DFT results

Ge$_{2}$LaPd$_{2}$ (I4/mmm, no. 139)
functional: r2SCAN
unit-cell edge length a: 4.386 angstrom
lattice constant c: 10.12 angstrom
observed: a = 4.338, c = 10.063 Å (CeAl2Ga2 type)

Pt$_{3}$Zn, slab model of the (111) surface, thickness ≈ 9 Å, Ga substituted for the outermost Zn
functional: PBE
work function: 5.09 eV

BiSbSe$_{2}$Te (R3m, no. 160)
functional: SCAN
remark: doubtful: it includes the strain energy of another functional's geometry
ΔH$_{f}$: -0.19 eV/atom

WMoS4 (Pmmn)
functional: PBE
computed band gap: 0.82 eV
observed: WMoS4 (alloy, P63/mmc): band gap 1.4 eV (photoluminescence at ambient conditions)

AlBBaF$_{2}$O$_{3}$ (P$\bar{6}$2c, no. 190), $\mathrm{Va_{Al}}$ (q = 0) center, 48-site supercell
functional: r2SCAN
mean radial shift ⟨Δr⟩ of the defect's first neighbours (negative if inward): 0.236 angstrom
max. displacement of host atoms: 0.237 angstrom

Mo$_{2}$STe$_{3}$ (Cm, no. 8), two-dimensional structure, number of layers: 2
functional: HSE06@PBE
remark: doubtful
ionization energy: 5.32 eV

Br$_{3}$Cl$_{3}$Ti$_{2}$, $\mathrm{Pb_{Ti}}$ center in a sheet, 1/8 substitution
functional: RPBE
total magnetic moment per cell: 5.998 Bohr magnetons
largest single-site spin moment (m$_{max}$): 0.780 Bohr magnetons

(010) Ge$_{2}$NbTi surface (Cmmm, no. 65), 7.0 Å thin film
functional: PW91
remark: doubtful: it includes the strain energy of another functional's geometry
γ$_{surf}$: 1.02 J m-2

(110) rock salt NY surface, 6.9 Å thin film
functional: PBE
computed minimum direct energy gap: 0.951 eV
observed: bulk NY (Fm-3m): smallest direct gap 1.45 eV (powder, optical absorption edge)

(10$\bar{1}$0) Cu$_{3}$Sn surface (P6$_{3}$/mmc, no. 194), 9.7 Å thin film
functional: PBEsol
computed band gap: 0.00 eV
observed: bulk Cu3Sn (Cmcm): band gap 0 eV (metallic, no gap)

vulcanite CuTe (Pmmn, no. 59), two-dimensional structure, 1 ML
functional: r²SCAN+D3(BJ)
average nearest-neighbor distance ⟨d$_{NN}$⟩: 2.586 angstrom
vertical distance between the top and bottom atoms: 3.828 angstrom
unit-cell edge length a: 3.256 angstrom
b lattice parameter: 3.935 angstrom

CaPt$_{4}$Sc (F$\bar{4}$3m, no. 216)
functional: r2SCAN
density of states N(E) averaged over approximately E$_{F}$ ± 0.4 eV: 0.632 states/eV per atom

(110) O$_{2}$SZn$_{3}$ surface (Cmc2$_{1}$, no. 36), 15.3 Å thin film
functional: r2SCAN
average nearest-neighbor distance ⟨d$_{NN}$⟩: 2.015 angstrom
slab thickness between the outermost nuclei: 14.15 angstrom
shortest interatomic contact: 1.879 angstrom

(001) B1 MgO surface, 8.4 Å thin film
functional: PBE+D3(BJ)
γ$_{surf}$: 1.37 J m-2
observed: surface energy 1.2 J/m² ((001) face, extrapolated to 0 K, cleavage or contact angle)

PtS$_{4}$Sn (P3m1, no. 156), $\mathrm{Pt_{S}}$ (q = 0) center (site 4 of 4), supercell size: 24 atoms, reference: pure elements
functional: PBE
remark: doubtful: it includes the strain energy of another functional's geometry
defect formation energy: 1.49 eV

(110) CsCl-type LiPd surface (Pm$\bar{3}$m, no. 221), 6.2 Å thin film
functional: revPBE
density of states N(E) averaged over approximately E$_{F}$ ± 0.2 eV: 0.346 states/eV per atom

(001) Bi$_{2}$In$_{2}$Ni$_{3}$ surface (C2/m, no. 12), 5.1 Å thin film
functional: r2SCAN
work function: 4.22 eV

Co$_{2}$FePt$_{3}$ (P4/mmm, no. 123)
functional: EAM (force field)
average volume per atom: 12.9 Å^3/atom

InO$_{8}$V$_{2}$Y (I$\bar{4}$, no. 82), $\mathrm{Va_{V}}$ (q = 0) center (site 2 of 2), 24-site supercell
functional: PBEsol
total magnetic moment per cell: 4.999 Bohr magnetons
largest single-site spin moment (m$_{max}$): 0.785 Bohr magnetons

AuRu$_{15}$ (Fmm2, no. 42)
functional: PBEsol
density of states N(E) averaged over approximately E$_{F}$ ± 0.4 eV: 0.890 states/eV per atom

CdS$_{3}$SeZn$_{3}$ (Cm, no. 8), $\mathrm{Zn_{Cd}}$ (q = 0) center, 32-atom supercell, +1.6% in-plane biaxial strain, (001)-oriented in the ordered crystal's frame, pure-element reservoirs
functional: r2SCAN
defect formation energy: -0.18 eV

(100) CN$_{2}$Nb$_{4}$ surface (I4/mmm, no. 139), 11.1 Å thin film
functional: r2SCAN
density of states N(E) averaged over approximately E$_{F}$ ± 0.2 eV: 0.481 states/eV per atom

NbMoAlC (P-6m2), Cd substituting for Al (next to 6 Al and 6 Nb), 12.5% Cd
functional: PBE
unit-cell edge length a: 3.089 angstrom
lattice constant c: 13.72 angstrom
doped-site bond distance d$_{avg}$, averaged over the 12 nearest neighbours: 3.011 angstrom
ΔV$_{atom}$/V$_{atom}$: 1.262 %

BiO$_{4}$Sb (Cmmm, no. 65)
functional: PBE
computed band gap: 0.82 eV